Computed values

Calculations on a trigonal InGaPAs(11-20) slab (P3m1) (4.1 Å thin film) with GGA-PBE yield a calculated minimum vertical band gap of 1.881 eV. Experimentally, NaBiS2 (alloy, Fm-3m) has a band gap of 1.4 eV (nanostructure, optical absorption). Calculations on the (11-20) surface of NaBiS2 (R-3m) (4.0 Å film) with HSE06@PBE yield a calculated minimum vertical band gap of 3.351 eV. Calculations on rhombohedral moly disulfide with r²SCAN+D3(BJ)-ATM yield a calculated minimum vertical band gap of 1.792 eV. Experiment gives bulk MgO (Fm-3m) a band gap of 7.8 eV. With HSE06@PBE, we obtain for a rock-salt magnesium monoxide(001) slab (8.4 Å thin film) a calculated minimum vertical band gap of 5.155 eV. Calculations on a tetragonal GeSc2Te4(100) slab (I-4m2) (5.8 Å thin film) with LDA yield a calculated minimum vertical band gap of 1.099 eV. With PBEsol+D3(BJ), we obtain for the (11-20) surface of Cd2SSe (P3m1) (6.4 Å film) a calculated minimum vertical band gap of 1.813 eV. Experiment gives C (Fd-3m) a smallest direct gap of 7.4 eV (diamond, 298 K). Calculations on cubic diamond (carbon) with HSE yield a calculated minimum vertical band gap of 6.979 eV. Calculations on an orthorhombic GaAl2P2As(010) slab (Imm2) (11.7 Å thin film) with GGA-PBEsol yield a calculated minimum vertical band gap of 1.534 eV. With PBE0, we obtain for monoclinic ordered In0.5Sc0.5N (Cm) a calculated minimum vertical band gap of 3.221 eV. Measurements on bulk Sb2SeTe2 (R-3m) find a band gap of 0.34 eV (296 K, optical transmission). With HSE03, we obtain for an atomically thin sheet of tetradymite-type Sb2SeTe2 (R-3m) (3-layer-thick film) a calculated minimum vertical band gap of 0.388 eV. Experimentally, bulk HfO2 (phase not stated) has a smallest direct gap of 5.9 eV. Calculations on the (100) surface plane of tetragonal HfO2 (hafnium(IV) oxide) (P42/nmc) (7.2 Å thin film) with r²SCAN yield a calculated minimum vertical band gap of 4.271 eV. Experimentally, PbF2 (Fm-3m) has a band gap of 5.84 eV (298 K, reflectance). Calculations on alpha-PbF2 (Pnma) with GGA-PBE yield a calculated minimum vertical band gap of 4.478 eV. When bulk PbFCl (P4/nmm) is measured, the band gap is 5.2 eV (single crystal, reflection spectroscopy). With GGA-PBE, we obtain for a hexagonal PbFCl(11-20) slab (P63/mmc) (6.4 Å thin film) a calculated minimum vertical band gap of 3.402 eV. Calculations on an atomically thin sheet of monoclinic ordered InTe0.5Se0.5 (Cm) (thickness 1 layer) with HSE06@PBE yield a calculated minimum vertical band gap of 2.157 eV. In experiments on bulk CuGaSe2 (chalcopyrite, I-42d), the band gap is 1.68 eV (300 K). With GGA-PBEsol, we obtain for a chalcopyrite CGSe(110) slab (13.8 Å thin film) a calculated minimum vertical band gap of 0.824 eV. Calculations on a monoclinic LiCuO2(100) slab (C2/m) (10.0 Å thin film) with HSEsol yield a calculated minimum vertical band gap of 2.489 eV. With HSE06@PBE, we obtain for the (11-20) surface of CdZnS2 (R3m) (7.9 Å film) a calculated minimum vertical band gap of 3.044 eV. Calculations on an orthorhombic ordered In0.5Ga0.5S(100) slab (Pmn21) (3.8 Å thin film) with HSE06@PBE yield a calculated minimum vertical band gap of 1.988 eV. With GGA-PBEsol, we obtain for an orthorhombic CuSi2N3(110) slab (Cmc21) (4.7 Å thin film) a calculated minimum vertical band gap of 2.856 eV. With GGA-PBE, we obtain for trigonal InGaAlAs3 (P3m1) (remark: doubtful: the gap is so narrow that the bands may be crossed or inverted) a calculated minimum vertical band gap of 0.062 eV. As measured, bulk CdS (zincblende, F-43m) has a band gap of 2.37 eV. With PW91, we obtain for a cubic cadmium monosulfide(110) slab (F-43m) (8.4 Å thin film) a calculated minimum vertical band gap of 1.670 eV. With GGA-PBE, we obtain for a trigonal Sc2AlN3(10-10) slab (P-3m1) (8.1 Å thin film) a calculated minimum vertical band gap of 0.850 eV. Calculations on the (001) surface plane of monoclinic AlTaO4 (aluminum orthotantalate) (P2/c) (7.3 Å thin film) with SCAN yield a calculated minimum vertical band gap of 3.376 eV. In experiments on bulk SiO2 (P42/mnm), the optical gap is 8.75 eV (single crystal, 290 K, optical absorption threshold). With HSEsol, we obtain for the (110) surface plane of orthorhombic SiO2 (silicon(IV) oxide) (C2221) (4.3 Å thin film) a calculated minimum vertical band gap of 7.446 eV.